Computed values

When Pb6Se2S3 (C2, No. 5) is calculated with r²SCAN, the highest zone-center phonon frequency of the computed cell is 204.7 1/cm and the mixing energy relative to Pb6S5 and Pb6Se5 in the C2/m structure is 6.083 meV per atom. Experiment gives CO2 (Pa-3) a volume of 14.82 Å³/atom (150 K, diffraction). We ran optB88-vdW on CO2 (R-3c) and found that its volume is 13.7 Å³ per atom. Measurements on unstrained SnS (Pnma) find a volume of 24.31 Å³/atom (diffraction). We ran rev-vdW-DF2 on SnS (P3m1) (-0.75% biaxial strain in the (0001) plane) (remark: doubtful: it relaxed to a cell whose proportions differ from the given one's by over 8%) and found that its volume is 27.2 Å³ per atom. We ran r²SCAN on c-boron nitride (+3.6% uniaxial strain along [001]) and found that its lowest optical phonon frequency at Γ (imaginary shown as negative) is 989.1 1/cm. When ordered Mg0.4Zn0.6Se0.6Te0.2S0.2 (Cm, No. 8) is calculated with r²SCAN, the formation enthalpy is -1.02 eV per atom. We ran PBEsol+D3(BJ) on Rb4HCl2Br (P2/m, No. 10) (+1% uniaxial strain along [100]) and found that its lowest optical phonon frequency at Γ (imaginary shown as negative) is 34.19 1/cm. We ran PBEsol on CsCdTlF4 (I4mm, No. 107) (on the lattice of CsMgTlF4) and found that its lowest optical phonon frequency at Γ (imaginary shown as negative) is -26.07 1/cm, its one-third of the trace of the high-frequency dielectric tensor is 3.189, its zero-frequency electronic refractive index (directional average) is 1.786 and its birefringence Δn (ne − no) is -0.022. We ran r²SCAN on Mg4P2O (I4/mmm) (remark: without LO-TO splitting) and found that its highest-frequency Γ mode without LO–TO splitting is 579 1/cm. When CuSbSiTe4 (I-4, No. 82) is calculated with B3LYP, the volume is 36.0 Å³ per atom. We ran PBEsol on Ag3Ga (Pm-3m, No. 221) and found that its volume is 16.4 Å³ per atom. We ran r²SCAN on Ag2InBiCl6 (R3, No. 146) (on the lattice of Na2InBiCl6) (remark: without LO-TO splitting) and found that its highest-frequency Γ mode without LO–TO splitting is 249 1/cm. We ran PBEsol on BeCdSn2P4 (I-4) (remark: doubtful) and found that its CBM effective mass is 0.11 m_e.